Simulation summary

We ran r2SCAN meta-GGA on InAl$_{3}$N$_{4}$ (space group Cm) (remark: without LO-TO splitting) and found that its ω$_{max}$(Γ) is 742 cm^-1.
We ran r²SCAN+U on MnCrGeO6 (space group P42nm) (remark: without LO-TO splitting) and found that its ω$_{max}$(Γ) is 809 cm^-1.
When Si(SeO3)2 (space group P21/c) is calculated with r2SCAN meta-GGA (remark: without LO-TO splitting), the ω$_{max}$(Γ) is 888 cm^-1.
We ran r²SCAN+rVV10 on AgCuIn$_{2}$Te$_{2}$Se$_{2}$ (space group C2) (remark: without LO-TO splitting) and found that its ω$_{max}$(Γ) is 197 cm^-1.
When AlCr$_{3}$VSe$_{8}$ (space group R3m) is calculated with r2SCAN meta-GGA (remark: has imaginary modes; without LO-TO splitting), the ω$_{max}$(Γ) is 341 cm^-1.
When Mg$_{7}$Si$_{8}$O$_{22}$(O$_{2}$) (space group C2/m) is calculated with r2SCAN meta-GGA (remark: without LO-TO splitting), the ω$_{max}$(Γ) is 1146 cm^-1.
We ran r2SCAN meta-GGA on GeTa$_{2}$O$_{6}$ (space group Cc) (remark: without LO-TO splitting) and found that its ω$_{max}$(Γ) is 936 cm^-1.
We ran r²SCAN+rVV10 on Ba$_{5}$SnTe$_{6}$ (space group C2/m) (remark: without LO-TO splitting) and found that its ω$_{max}$(Γ) is 117 cm^-1.
We ran r2SCAN meta-GGA on stannite Cu$_{2}$MnSnSe$_{4}$ (space group I$\bar{4}$2m) (remark: without LO-TO splitting) and found that its ω$_{max}$(Γ) is 225 cm^-1.
When InSe (space group C2/m) is calculated with r²SCAN+rVV10 (remark: without LO-TO splitting), the ω$_{max}$(Γ) is 227 cm^-1. Experimentally, InSe (gamma (layered), R3m) has a highest zone-centre phonon of 227 cm⁻¹ (Raman).
When Ba$_{2}$GaSbS$_{5}$ (space group Pnma) is calculated with r²SCAN+rVV10 (remark: without LO-TO splitting), the ω$_{max}$(Γ) is 387 cm^-1.
We ran r2SCAN meta-GGA on KYSiS4 (space group P21) (remark: without LO-TO splitting) and found that its ω$_{max}$(Γ) is 565 cm^-1.
When MnFe(PO$_{4}$)$_{2}$ (space group Pmn2$_{1}$) is calculated with r²SCAN+U (remark: without LO-TO splitting), the ω$_{max}$(Γ) is 1204 cm^-1.
We ran r2SCAN meta-GGA on Ag3Bi3GeS8 (space group R-3m) (remark: without LO-TO splitting) and found that its ω$_{max}$(Γ) is 280 cm^-1.
When ZrV(PO$_{4}$)$_{2}$ (space group C2/m) is calculated with r²SCAN+U (remark: without LO-TO splitting), the ω$_{max}$(Γ) is 1222 cm^-1.
We ran r2SCAN meta-GGA on CaSeO$_{4}$ (space group Cmce) (remark: without LO-TO splitting) and found that its ω$_{max}$(Γ) is 920 cm^-1.
When beta-Cu$_{2}$P$_{2}$O$_{7}$ is calculated with r2SCAN meta-GGA (remark: has imaginary modes; without LO-TO splitting), the ω$_{max}$(Γ) is 1131 cm^-1.
When tetragonal Pb₂CuO₄H₄Cl₂ (space group P4mm) is calculated with r²SCAN+rVV10 (remark: without LO-TO splitting), the ω$_{max}$(Γ) is 3626 cm^-1. In experiments on it, the highest zone-centre phonon is 3525 cm⁻¹ (Raman microprobe at 633 nm).
When alpha-FeP$_{4}$ (space group P2$_{1}$/c) is calculated with r2SCAN meta-GGA (remark: without LO-TO splitting), the ω$_{max}$(Γ) is 521 cm^-1.
We ran r2SCAN meta-GGA on La$_{2}$NiGa$_{12}$ (space group P4/nbm) (remark: has imaginary modes; without LO-TO splitting) and found that its ω$_{max}$(Γ) is 253 cm^-1.
We ran r2SCAN meta-GGA on Bi2GaO5 (space group C2/c) (remark: has imaginary modes; without LO-TO splitting) and found that its ω$_{max}$(Γ) is 718 cm^-1.
We ran r2SCAN meta-GGA on NaBa$_{3}$TaO$_{6}$ (space group R$\bar{3}$c) (remark: without LO-TO splitting) and found that its ω$_{max}$(Γ) is 697 cm^-1.
When In$_{3}$SbS$_{6}$ (space group P2$_{1}$/m) is calculated with r²SCAN+rVV10 (remark: has imaginary modes; without LO-TO splitting), the ω$_{max}$(Γ) is 358 cm^-1.
We ran r2SCAN meta-GGA on KHoMo$_{2}$O$_{8}$ (space group Pbcn) (remark: without LO-TO splitting) and found that its ω$_{max}$(Γ) is 971 cm^-1.